Simulation summary

| Compound | Symmetry | System | Method | Remark | Volume per atom [Å³/atom] | measured |
|---|---|---|---|---|---|---|
| hexagonal La2O2S | P-3m1 | -1% uniaxial strain along [1-100] | DFT (LDA) | - | 19 | unstrained La2O2S (P-3m1): volume 19.70 Å³/atom (diffraction) |
| C4Cl4S3 | P-1 | at 1 GPa | PET-OMAD-S+D3(BJ) (machine-learned potential) | - | 18 | C4Cl4S3 (P-1) at ambient pressure: volume 21.18 Å³/atom (180 K, diffraction) |
| Ba3GaAlSn2 | Imm2, No. 44 | - | HISS+SOC | - | 35 | - |
| Sc6RuSe2 | P-62m, No. 189 | P = 3 GPa | DFT-r2SCAN | - | 19 | - |
| Nb2VNi | Ama2, No. 40 | -0.8% uniaxial deformation along [010] | DFT-PBEsol | - | 15 | - |
| In2Al4N5Sb | P3m1, No. 156 | - | MACE-MPA-0 (machine-learned potential) | - | 15 | - |
| Ca3Y3As2PS3 | Cm, No. 8 | - | DFT-r2SCAN | - | 24 | - |
| Ti4NiGaN2 | P-6m2, No. 187 | - | DFT-PBEsol | - | 12 | - |
| quartz (silicon dioxide) | P3221, No. 154 | - | DFT-HSE06 | - | 13 | volume 12.62 Å³/atom (diffraction) |
| Ta3Ir4Ti | P4/mmm, No. 123 | - | DFT-PBEsol | - | 15 | - |
| trigonal GST-147 | - | - | rev-vdW-DF2 | - | 32 | - |
| Cu2CoAl4 | P4/mmm, No. 123 | - | WC | - | 14 | - |
| cubic perovskite SrVO3 | - | - | CHGNet 0.3.0 (machine-learned potential) | - | 12 | volume 11.35 Å³/atom (diffraction) |
| CdHg4Se5 | I-4, No. 82 | (001) plane strained biaxially by -4.5% | N12 | - | 28 | - |
| antimony(III) oxychloride (SbOCl) | P4/nmm, No. 129 | - | SevenNet-l3i5 (machine-learned potential) | doubtful: it relaxed to a cell whose proportions differ from the given one's by over 8% | 20 | SbOCl (P21/c): volume 22.66 Å³/atom (diffraction) |
| Rb2SCl4 | I4/mmm, No. 139 | - | DFT-r2SCAN | - | 33 | - |
| Cd2As3I | C2/c | +2% biaxial strain in the (010) plane | PET-OMAD-S+D3(BJ) (machine-learned potential) | - | 25 | unstrained Cd2As3I (C2/c): volume 26.35 Å³/atom (diffraction) |
| SrMg2Ti2O7 | P1, No. 1 | - | DFT-HSE06 | - | 11 | - |
| SnAt2 | P63mc, No. 186 | - | r2SCAN+rVV10 | - | 43 | - |
| Cd5Zn2Se2Te5 | R3m, No. 160 | +1.6% uniaxial deformation along [0001] | DFT-PBEsol | - | 31 | - |
| diiron boride (Fe2B) | I4/mcm, No. 140 | P = 3 GPa | PET-OMat-S (machine-learned potential) | - | 9 | Fe2B (I4/mcm) at ambient pressure: volume 9.24 Å³/atom (diffraction) |
| Ru5NiSi6 | C2/m, No. 12 | +2% uniaxial deformation along [010] | DFT-r2SCAN | - | 12 | - |
| AuInTe2 | I-42d | - | r2SCAN+D3(BJ)-ATM | - | 33 | - |
| NbPtAg3Pd | Pm, No. 6 | Amm2-ordered | SevenNet-0 (machine-learned potential) | - | 17 | - |